Simulation summary

Q: What does HSE06 hybrid DFT give for Cu₂ZnSiS₄ in Pmn2₁, No. 31 (+1.5% uniaxial strain along [001])?
A: The calculated minimum direct energy gap is 2.683 eV.
Measurements on unstrained Cu2ZnSiS4 (wurtz-stannite, Pmn21) find a smallest direct gap of 3.48 eV (single crystal, E parallel to c, extrapolated to 0 K, piezoreflectance).

Q: What does HSEsol give for alpha-SnS in Pnma, No. 62 (at 2 GPa)?
A: The calculated minimum direct energy gap is 1.312 eV.
Experimentally, SnS (alpha-SnS, orthorhombic Pnma) at ambient pressure has a smallest direct gap of 1.3 eV (single crystal, 300 K, spectroscopic ellipsometry).

Task: estimate the HSE06 hybrid DFT result for MgO in R3m, No. 160 (on the lattice of ZnO).
Answer: calculated minimum direct energy gap 5.246 eV
Measurements on unstrained MgO (Fm-3m) find a band gap of 7.83 eV.

Q: What does HSE06+D3(BJ) give for In5GaSe3S3 in P3m1 (+1.5% biaxial strain in the (0001) plane)?
A: The calculated minimum direct energy gap is 1.065 eV, the energy difference ΔE with respect to the unstrained lattice is 3.612 meV per atom and the average in-plane stress (σ_xx + σ_yy)/2 (tensile > 0) is 1.455 GPa.

Q: What does DFT (PBEsol) give for Zn2SiO4 in I-42m?
A: The calculated minimum direct energy gap is 3.179 eV.
Experimentally, Zn2SiO4 (willemite, R-3) has a band gap of 5.4 eV.

Q: What does DFT-LDA give for Mg₂ZnSSe₂ in P3m1, No. 156 (on the lattice of Cd2ZnSSe2)?
A: The calculated minimum direct energy gap is 1.452 eV.

Task: estimate the HSE06 hybrid DFT result for Zr₂N₂S in I4/mmm, No. 139.
Answer: calculated minimum direct energy gap 2.100 eV

Q: What does DFT-LDA give for 2H-SiC in P6₃mc, No. 186 (-1.2% uniaxial strain along [1-100])?
A: The calculated minimum direct energy gap is 3.900 eV.
Experimentally, unstrained SiC (cubic, F-43m) has a smallest direct gap of 6.0 eV (300 K).

Task: estimate the MN15 result for ordered Mg₀.₄Cd₀.₆S in R3m, No. 160 (+1.5% biaxial strain in the (0001) plane, other dimensions held).
Answer: calculated minimum direct energy gap 3.943 eV

Q: What does r2SCAN+D3(BJ) give for Sb2S3 in P-1?
A: The calculated minimum direct energy gap is 2.133 eV.
In the lab, Sb2S3 (Pnma) shows a smallest direct gap of 1.72 eV (single crystal, direct, optical absorption).

Q: What does HSE06 hybrid DFT give for ordered MgS₀.₆Se₀.₄ in Cm, No. 8 (+1.2% biaxial strain in the (001) plane)?
A: The calculated minimum direct energy gap is 3.874 eV.

Q: What does DFT (PBEsol) give for La₃LuS₆ in P3m1, No. 156?
A: The calculated minimum direct energy gap is 2.063 eV.